formula & symmetry & case & functional & remark & result & experiment \\
\hline
2H-WS2 & P63/mmc & Ge substituting for S, 1 in 16 & r²SCAN+D3(BJ) & - & unit-cell edge length a 3.175 Å; c-axis lattice parameter 12.30 Å; mean dopant–neighbour distance over the 3 closest atoms 2.607 Å; relative change in volume per atom -0.465 % & - \\
Cd$_{3}$MgSe$_{6}$Zn$_{2}$ & Cm & selenium-site arsenic (AsSe) (site 4 of 6), 1/18 substitution & HSE & - & calculated max. energy gap near E$_{F}$ 1.184 eV; calculated HOMO-LUMO gap 0.000 eV; M$_{tot}$ per cell 1 Bohr magnetons; maximum local spin moment 0.260 Bohr magnetons & - \\
Co$_{4}$MnNi$_{4}$ & - & (100) thin film, thickness t ≈ 11 Å (ordered-cell indices), Pd substitution at the outermost Ni sites & HSEsol & - & magnetization M 1.6 μB per atom & - \\
AgBi$_{6}$In$_{12}$(0001) & R$\bar{3}$ & film 9.2 angstroms in thickness & GGA-PBEsol & - & density of electronic states g(E) within roughly 0.2 eV on either side of the Fermi level 0.436 states/eV per atom & - \\
CaCoNiSi$_{2}$ & I$\bar{4}$m2 & - & PET-OMat-S (machine-learned potential) & - & G$_{VRH}$ 58.82 GPa; Young's modulus E in the Hill approximation 148.5 GPa; c$_{11}$ 174.1 GPa; c$_{12}$ 45.07 GPa; c$_{13}$ 82.57 GPa; c$_{33}$ 177.4 GPa & - \\
La4SbAs2Te & P2/m & neutral La vacancy (next to 3 As, 1 Sb and 2 Te), 32-atom cell & r²SCAN+D3(BJ) & - & density of electronic states g(E) within roughly 0.4 eV on either side of the Fermi level 0.166 states/eV per atom & - \\
NbMoCr4 & F-43m & - & TPSS & - & density of electronic states g(E) within roughly 0.4 eV on either side of the Fermi level 1.276 states/eV per atom & - \\
GeRu$_{3}$ & P6$_{3}$/mmc & - & GGA-PBEsol & - & c$_{44}$ 10.25 GPa; isotropic Poisson ratio (VRH) 0.460 & - \\
MgSc$_{5}$ & P$\bar{6}$m2 & - & r²SCAN & - & unit-cell edge length a 3.304 Å; c-axis lattice parameter 15.79 Å & - \\
Ge$_{2}$PtTi$_{6}$ & P$\bar{6}$2m & - & GGA-PBEsol & - & calculated band gap 0.0 eV & - \\
AsRh$_{5}$Ti & P4/mmm & neutral arsenic vacancy (VAs), 28-atom supercell & r²SCAN & - & mean outward displacement of first-shell atoms from the defect site -0.071 Å; largest atomic shift in the host crystal 0.073 Å & - \\
Ga$_{2}$VZn(100) & I$\bar{4}$m2 & film 3.6 angstroms in thickness & LDA & doubtful: the cells may be in different spin or electronic states, so their differences needn't come from the stated change & density of electronic states g(E) within roughly 0.2 eV on either side of the Fermi level 1.237 states/eV per atom & - \\
Mn2CoSn & F-43m & (110) surface, 6.3 Å film & HSE & - & calculated band gap 0.0 eV & - \\
AuScSn(10$\bar{1}$0) & P6$_{3}$mc & film 11.8 angstroms in thickness & AM05 & - & density of electronic states g(E) within roughly 0.2 eV on either side of the Fermi level 0.443 states/eV per atom & - \\
GaNi$_{3}$Te$_{2}$ & P6$_{3}$/mmc & - & HSE06+D3(BJ) & - & density of electronic states g(E) within roughly 0.4 eV on either side of the Fermi level 0.425 states/eV per atom & - \\
Mo$_{2}$S$_{5}$TeW & Cm & two-dimensional (2D) nanosheet, 3-layer stack & HSE12s & - & calculated band gap 0.3 eV & - \\
O$_{6}$SnSr$_{2}$Zr & P2$_{1}$/c & - & GGA-PBEsol & - & ΔH$_{f}$ -2.9 eV per atom & - \\
FeK$_{3}$O$_{9}$Ta$_{2}$ & P$\bar{3}$m1 & - & r²SCAN & - & unit-cell edge length a 5.511 Å; c-axis lattice parameter 6.752 Å & - \\
IrNi$_{7}$Pt$_{4}$ & P$\bar{3}$m1 & nickel-site cobalt (CoNi) (site 1 of 4), 14.3% Co-doped & GGA-PBEsol & - & unit-cell edge length a 2.645 Å; c-axis lattice parameter 24.86 Å; mean dopant–neighbour distance over the 12 closest atoms 2.628 Å; relative change in volume per atom 0.073 % & - \\
t-HfO$_{2}$(101) & - & film 14.6 angstroms in thickness & HSE & - & calculated smallest valence-to-conduction band gap at the same k-point 6.047 eV & bulk HfO2 (monoclinic, P21/c): smallest direct gap 5.61 eV (powder, 300 K, diffuse reflectance) \\
zinc-blende GaAs & F-43m & Ir substituting for Ga, 1 in 16 & LDA & doubtful: the moment doesn't fit the electron count, so bands are partly filled on this k-mesh & M$_{tot}$ per cell 0.643 Bohr magnetons; maximum local spin moment 0.232 Bohr magnetons & - \\
Ag$_{3}$Ba$_{2}$PdSb$_{4}$ & P$\bar{4}$m2 & - & r²SCAN+SOC & doubtful & density of electronic states g(E) within roughly 0.4 eV on either side of the Fermi level 0.383 states/eV per atom & - \\
IrPS3Se & C2/m & sheet, 1 layer & r²SCAN+D3(BJ)-ATM+SOC & - & ionisation energy 5.8 eV & - \\
AlNi$_{2}$Ti & P6$_{3}$/mmc & neutral antisite titanium on the nickel sublattice (TiNi), 32-atom supercell, referenced to the pure elements & mBEEF & doubtful: it includes the strain energy of another functional's geometry & ΔE$_{f}$ 2.2 eV & - \\
MgScZr2 & Pmm2 & (110) surface, 7.7 Å film & HISS & - & density of electronic states g(E) within roughly 0.2 eV on either side of the Fermi level 1.066 states/eV per atom & - \\
CaC2-type BaO$_{2}$ & - & barium-site gadolinium (GdBa), 1/8 substitution & GGA-PBEsol & - & unit-cell edge length a 3.791 Å; c-axis lattice parameter 6.649 Å; mean dopant–neighbour distance over the 10 closest atoms 2.569 Å; relative change in volume per atom -0.638 % & - \\
Ir$_{2}$TaZr & P4/mmm & - & r²SCAN & - & volume 17 A^3/atom & - \\
OSc$_{6}$Y$_{2}$ & Fm$\bar{3}$m & yttrium-site titanium (TiY), 1/8 substitution & MS-PBEl & doubtful: it includes the strain energy of another functional's geometry & substitutional energy 0.3 eV & - \\
LaCoNiGa5 & Imm2 & - & r²SCAN & - & polycrystalline transverse sound velocity 2.698 km/s; elastic-constant Debye temperature T$_{D}$ 348.8 K & - \\
4H-Ag(10$\bar{1}$1) & P6$_{3}$/mmc & film 9.0 angstroms in thickness & r²SCAN+D3(BJ) & - & γ$_{surf}$ 1.4 J m⁻² & Ag (Fm-3m): mean surface energy 1.14 J/m² (crystal-vapour) \\
BeCu2I4 & I-42m & (101) surface, 10.5 Å film & r²SCAN & - & γ$_{surf}$ 0.1 J m⁻² & - \\
Sc10Ag8SnSi & I4/mmm & - & PET-MAD-S 1.6 (machine-learned potential) & - & bulk modulus 77 GPa & - \\